Simulation summary

Formula, Space group, Case, Method, Remark, Result, experiment
Cr2VO6, P-1, -, r²SCAN+U, -, ΔE_f -2.2 eV per atom, -
Rb2LiTlF6, Fm-3m, -, r²SCAN, -, density ρ 5.38 g/cm³; decomposition energy (negative if stable) -1 meV per atom; atomization energy per atom 3.74 eV per atom, -
Na2TiO3, Cmc21, -, DD-r²SCANH, -, excess of the smallest direct bandgap over the fundamental bandgap at the DD-r2SCANH level 0.27 eV, -
SbCl3, Pnma, -, r²SCAN+rVV10, -, ΔE_f -1.1 eV per atom, formation enthalpy = -380 kJ/mol
LiMgVF6, P42nm, -, r²SCAN+U, -, density ρ 3.36 g/cm³; decomposition energy (negative if stable) -8 meV per atom, -
Co2VO4, I41/amd, -, r²SCAN+U+rVV10, -, total magnetic moment per atom 0.7 μB/atom, "Co2VO4 (spinel, Fd-3m): saturation moment per atom = 0.03 μB"
CoAlSi, Pnma, -, r²SCAN, -, cell volume per atom 13 Å^3/atom, -
Mn5AlGe2, Cmcm, -, r²SCAN, -, ΔE_f -0.2 eV per atom, -
lithium chromium oxide (LiCrO2), I41/amd, -, r²SCAN+U, -, density ρ 4.44 g/cm³; decomposition energy (negative if stable) 35 meV per atom, -
Rb2P3, Fmmm, -, r²SCAN, -, cell volume per atom 32 Å^3/atom, volume = 31.77 Å³/atom (diffraction)
MgCdS2, I-42d, -, PBEsol, -, cell volume per atom 24 Å^3/atom, -
Cs2Li2SnO4, P-1, -, r²SCAN, -, ΔE_f -1.8 eV per atom, -
NaCu2TaSe4, I-42m, -, vdW-DF-cx, -, density ρ 5.87 g/cm³; decomposition energy (negative if stable) 82 meV per atom, -
Cs3InH6, I4/m, -, r²SCAN, -, cell volume per atom 22 Å^3/atom, -
IrGe, P213, -, r²SCAN, -, cell volume per atom 16 Å^3/atom, IrGe (Pnma): volume = 15.37 Å³/atom (diffraction)
RbAuI2, I-42m, -, DD-r²SCANH with spin-orbit coupling, -, excess of the smallest direct bandgap over the fundamental bandgap at the DD-r2SCANH level 0.21 eV, -
CsZnSb, P63/mmc, -, HSEsol, -, calculated direct band gap 1.17 eV; density ρ 5.01 g/cm³; decomposition energy (negative if stable) -72 meV per atom, -
La2Al3SiH2, Imm2, element: H, r²SCAN, -, energy above hull after full H removal 5 meV per atom, -
CaMo6S8, P-1, without spin polarization, r²SCAN, -, calculated band gap 0.0 eV, "CaMo6S8 (Chevrel phase, R-3): band gap = 0 eV (a metal, no gap)"
ZnBeSi2O6, C222, -, HSE06, -, calculated direct band gap 6.48 eV, -
L12 NbRu3, Pm-3m, -, PBE, -, density ρ 11.14 g/cm³; decomposition energy (negative if stable) -38 meV per atom; atomization energy per atom 6.95 eV per atom; density of states at the Fermi energy 1.11 per eV per atom, -
CaBi3, Pm-3m, -, r²SCAN, -, total magnetic moment per atom 0.0 μB/atom, -
Au2BeGa2, P-3m1, -, r²SCAN, -, density ρ 10.98 g/cm³; decomposition energy (negative if stable) 135 meV per atom; atomization energy per atom 3.32 eV per atom; density of states at the Fermi energy 0.27 per eV per atom, -
Rb3Mn2Br7, P63, -, r²SCAN+U+rVV10, the magnetic order is undecided, total magnetic moment per atom 0.0 μB/atom, -